DFT results

Ruddlesden-Popper strontium orthotitanate in I4/mmm, under 10 GPa; PBEsol; average volume per atom 13 Å³/atom [measured: Sr2TiO4 (I4/mmm) at ambient pressure: volume 13.58 Å³/atom (diffraction)]
antimony triiodide in P-31m; rev-vdW-DF2; average volume per atom 42 Å³/atom [measured: SbI3 (R-3): volume 42.20 Å³/atom (diffraction)]
GaAlInP3 in P3m1; PBEsol; average volume per atom 22 Å³/atom
tantalum pentoxide in Pmm2; PBEsol; average volume per atom 12 Å³/atom [measured: Ta2O5 (Pmmm): volume 12.73 Å³/atom (diffraction)]